Simulation summary

r2SCAN+rVV10 gives SnAsPS (Pmn21) a V/N of 23.0 Å³/atom.

r²SCAN predicts that Pd4PtInSi (P4/mmm) has a V/N of 15.7 Å³/atom.

r2SCAN+rVV10 predicts that LiTaN2 (I41/amd) has a V/N of 10.0 Å³/atom.

r²SCAN predicts that MoTeSe (Pnma) has a V/N of 24.8 Å³/atom.

Measurements on Yb2Ge (Pnma) find a volume of 27.43 Å³/atom (diffraction). r²SCAN gives Yb2Ge (Fm-3m) a V/N of 28.7 Å³/atom.

r²SCAN gives EuOsB4 (Cmmm) a V/N of 10.5 Å³/atom.

r2SCAN+rVV10 gives KMg2BiTe (I4mm) a V/N of 32.8 Å³/atom.

r²SCAN gives AlTi3S6 (C2/m) a V/N of 18.1 Å³/atom.

r2SCAN+rVV10 gives potassium germanium triiodide (P21) a V/N of 37.2 Å³/atom.

HSE gives Mg2TiS4 (Cmm2) a V/N of 19.3 Å³/atom.

r2SCAN+rVV10 gives AlSeF (P-6m2) a V/N of 18.7 Å³/atom.

r²SCAN predicts that ScPdIn (P-62m) has a V/N of 19.3 Å³/atom.

r²SCAN predicts that CaRh2PdB2 (Cmmm) has a V/N of 13.3 Å³/atom.

r²SCAN predicts that CsLa2CuTeS3 (Cmcm) has a V/N of 30.1 Å³/atom.

r2SCAN+rVV10 predicts that BaCdBi2 (I4/mmm) has a V/N of 33.4 Å³/atom.

r²SCAN gives BaSrPt (Pnma) (no spin) a V/N of 38.1 Å³/atom.